DFT results

## HgAg2GeTe4 (No. 82), (001) plane strained biaxially by -1.5%
SG4 results
calculated bandgap: 0.0 eV

## PdRh (No. 164)
rSCAN results
calculated bandgap: 0.0 eV

## Al2O3 (No. 160), (10-10) plane strained biaxially by +1.2%
GLLB-SC results
calculated bandgap: 7.3 eV
experiment: unstrained Al2O3 (phase not stated): band gap 9.0 eV (approximate)

## HfRb2I6 (No. 148)
DD-r2SCANH results
calculated bandgap: 4.1 eV

## SnSr2O3Se (No. 40)
PBEsol0+SOC results
calculated bandgap: 3.9 eV

## PbZrBa2O6 (No. 225), uniaxially strained by +1% along [111], zero transverse strain
GLLB-SC results
calculated bandgap: 4.2 eV

## NaRhF6 (R-3), -2.4% biaxial strain in the (0001) plane
PBEsol results
calculated bandgap: 0.0 eV

## B2 LuZn (Pm-3m)
HSE06 results
calculated bandgap: 0.0 eV

## Cd3HgS2Te2 (No. 156), in the HgZn3S2Te2 lattice
HSE06 results
calculated bandgap: 0.6 eV

## zinc-blende MgTe
B3PW91 results
calculated bandgap: 3.6 eV
experiment: band gap 3.67 eV (2 K)

## InSn2N (No. 166)
rev-vdW-DF2 results
calculated bandgap: 0.0 eV

## AlGaHgS3Se (No. 1), (010) plane strained biaxially by -3%
PBEsol results
calculated bandgap: 1.5 eV

## wolframite-type WMgO4, [100], [010] shear strain component = +1.12%
HSE06 results
calculated bandgap: 4.9 eV
experiment: unstrained WMgO4 (P2/c): band gap 4.95 eV (77 K, excitation threshold of thermally stimulated luminescence)

## PtIr2Ti3 (No. 123), +2.4% equibiaxial strain in (001), other strain components zero
HISS+SOC results
calculated bandgap: 0.0 eV

## InSb (No. 11)
LDA results
calculated bandgap: 0.0 eV
experiment: InSb (ZnS type, F-43m): band gap 0.17 eV (298 K)

## AgBaAsSe3 (No. 11), in the BaAgSbSe3 lattice
HSE06 results
calculated bandgap: 0.2 eV